Computed values

## InGaAlN3 in Cm, no. 8
PBEsol results
computed electronic band gap: 1.1 eV

## Ge8SSe7 in Pm, +3% biaxial strain in the (001) plane, other dimensions held
HSE06@PBE results
computed electronic band gap: 1.5 eV

## ZnSnN2 in P3m1, no. 156
SCAN results
computed electronic band gap: 0.0 eV

## CrF2 in P2_1/c, no. 14, uniaxial strain ∥ [100]: +2.25%
PBEsol results
computed electronic band gap: 0.8 eV

## Pb2ZrSnO6 in I4/m, at 8 GPa
PBE results
computed electronic band gap: 2.3 eV

## Li2ZrN2 in P-3m1, no. 164, uniaxial strain ∥ [11-20]: +3%
PBEsol results
computed electronic band gap: 1.7 eV

## MgZn2O3 in Cm, no. 8, uniaxial strain ∥ [010]: -1%
PBE results
computed electronic band gap: 1.4 eV
expt.: MgZn2O3 (alloy, P63mc): band gap 3.99 eV (film, optical transmission)

## Na2MgZnAs2 in P-4m2, no. 115
HSE06@PBE results
computed electronic band gap: 1.3 eV

## Zr4Cr3N7 in C2/m, no. 12, -3% axial strain along [100] at fixed cross-section
PBEsol results
computed electronic band gap: 0.0 eV

## Ta2W3C2N3 in P3m1, no. 156, +1% (0001) biaxial strain, out-of-plane dimension fixed
PBEsol results
computed electronic band gap: 0.0 eV

## Ca2BiNbO6 in Pmm2, no. 25
HSE06@PBE results
computed electronic band gap: 2.6 eV

## InVO4 in Cmmm, no. 65, at the lattice parameters of FeVO4
PBE results
computed electronic band gap: 0.9 eV

## Sr4ZrHf3O12 in Pmmm, at 2 GPa
HSE03 results
computed electronic band gap: 4.9 eV

## PdAuSn8 in C222, no. 21, +1.6% axial strain along [010] at fixed cross-section
vdW-DF-C09 results
computed electronic band gap: 0.0 eV

## SnGeBi4Te8, two-dimensional crystal
rSCAN results
computed electronic band gap: 0.4 eV

## SnPt2S6 in P-31m, no. 162
LDA results
computed electronic band gap: 0.8 eV

## Mg2SnGeO6 in R3, no. 146, uniaxial strain ∥ [1-100]: +0.8%
vdW-DF-C09 results
computed electronic band gap: 3.1 eV

## Mg5ZnS6 in R3, no. 146
HSE06@PBE results
computed electronic band gap: 4.1 eV

## Ga2AlP3 in P3m1, no. 156
PBE results
computed electronic band gap: 1.6 eV

## W2MoSi6 in C222, no. 21, (001) plane strained biaxially by +2.4%
HSE06 results
computed electronic band gap: 0.3 eV

## VPtTe4 in P2/m, no. 10, (001) plane strained biaxially by +2%
LDA results
computed electronic band gap: 0.0 eV

## Ba4PdO6 in R-3c, no. 167, (10-10) plane strained biaxially by +0.8%
r2SCAN results
computed electronic band gap: 1.6 eV

## InTe in R3m, no. 160, at the lattice parameters of InSe
MS2 results
remark: doubtful: so small a gap may close between the k-points
computed electronic band gap: 0.1 eV
expt.: unstrained InTe (tetragonal TlSe-type, I4/mcm): band gap 0.4 eV (77 K, scanning tunnelling spectroscopy)

## GeF2 in Pnma, -0.75% biaxial strain in the (001) plane
PBE0@PBE results
computed electronic band gap: 6.0 eV